DFT results

4H-silicon carbide in P6_3mc, hexagonal, +0.8% [1-100] uniaxial strain by CHGNet 0.3.0 (machine-learned potential) => mean atomic volume 11 Å3/atom [lab value: unstrained SiC (R3m): volume = 10.35 Å³/atom (diffraction)]
trigonal Se in P3221, -0.8% biaxial strain in the (10-10) plane by HSE06 => computed minimum vertical band gap 1.214 eV [lab value: unstrained Se (P3221): smallest direct gap = 1.95 eV (at an unstated temperature)]
Al6Ta5Ti in P2/m, monoclinic, at 12 GPa by r²SCAN => a-axis lattice constant 5.617 Å, cell length b 3.907 Å, c 8.943 Å, density ρ 10.02 g/cc, average nearest-neighbor distance 2.765 Å, d_avg (Al site to first-shell neighbours) 2.878 Å
Ge3Si3N8 in R-3m, rhombohedral, (0001) biaxial strain, ε∥ = +1.5%, ε⊥ = 0 by HSE06@PBE => computed minimum vertical band gap 2.734 eV